L12 FeNi3 (space group Pm-3m) / HSE06 / volume per atom: 11 A^3/atom [experimental value: volume = 11.14 Å³/atom (diffraction)]
alpha-BaZn2As2 (space group Pnma) / HSEsol / volume per atom: 23 A^3/atom [experimental value: volume = 23.19 Å³/atom (diffraction)]
NaCeP2Se6 (space group P21/c, #14) / PBE+D3 / volume per atom: 24 A^3/atom [experimental value: volume = 25.52 Å³/atom (293 K, diffraction)]
orthorhombic LuFeO3 / PBE0 / volume per atom: 11 A^3/atom [experimental value: volume = 10.94 Å³/atom (diffraction)]
delta-MoN (space group P63mc, #186) / revPBE+D3 / volume per atom: 10 A^3/atom [experimental value: volume = 10.01 Å³/atom (diffraction)]
fluorite CaF2 / r2SCAN+D4 / volume per atom: 13 A^3/atom [experimental value: volume = 13.50 Å³/atom (100 K, diffraction)]
wolframite-type MgMoO4 (space group P2/c, #13) / BLYP / volume per atom: 12 A^3/atom [experimental value: MgMoO4 (C2/m): volume = 13.23 Å³/atom (293 K, diffraction)]
A15 Mo3Al (space group Pm-3n) / RPBE / volume per atom: 16 A^3/atom
Pb5S2I6 (space group C2/m) / r2SCAN+rVV10 / volume per atom: 36 A^3/atom [experimental value: volume = 35.26 Å³/atom (diffraction)]
Rh2TiSn (space group I4/mmm) / HSE06+D3 / volume per atom: 15 A^3/atom
beta-Ti3Au (space group Pm-3n) / HSEsol / volume per atom: 16 A^3/atom [experimental value: volume = 16.54 Å³/atom (diffraction)]
inverse spinel CuFe2O4 (space group Imma, #74) / B3LYP / volume per atom: 11 A^3/atom
Pd2TiIn (space group Fm-3m, #225) / BEEF-vdW / volume per atom: 17 A^3/atom
EuZn2P2 (space group P-3m1) / BEEF-vdW / volume per atom: 20 A^3/atom
rock salt BaTe / rVV10 / volume per atom: 44 A^3/atom [experimental value: volume = 42.62 Å³/atom (diffraction)]
YNiAl (space group P-62m, #189) / rVV10 / volume per atom: 18 A^3/atom
rock salt BaSe (space group Fm-3m, #225) / revPBE+D3 / volume per atom: 35 A^3/atom [experimental value: volume = 35.94 Å³/atom (diffraction)]
TlAsSe2 (space group P21/c, #14) / PBE0 (remark: it relaxed far from the starting structure) / volume per atom: 31 A^3/atom [experimental value: volume = 27.29 Å³/atom (293 K, diffraction)]
Na2SrGeS4 (space group R3c) / LAK / volume per atom: 24 A^3/atom [experimental value: volume = 23.15 Å³/atom (296 K, diffraction)]
EuB6 (space group Pm-3m) / BEEF-vdW / volume per atom: 10 A^3/atom [experimental value: volume = 10.51 Å³/atom (diffraction)]
Tl2S (space group R3) / HSE06 (remark: it relaxed far from the starting structure) / volume per atom: 34 A^3/atom [experimental value: volume = 28.91 Å³/atom (diffraction)]
β-PbF2, on the r2SCAN structure / AFQMC (remark: in a supercell of 6 atoms, carried to the infinite crystal by the RPA) / volume per atom: 17 A^3/atom [experimental value: volume = 17.38 Å³/atom (diffraction)]
Eu2ZnGe2OS6 (space group P-421m, #113) / r2SCAN+rVV10 / volume per atom: 22 A^3/atom
Na2ZnGe2Se6 (space group I4/mcm, #140) / HSE06+D3 / volume per atom: 24 A^3/atom [experimental value: volume = 25.62 Å³/atom (293 K, diffraction)]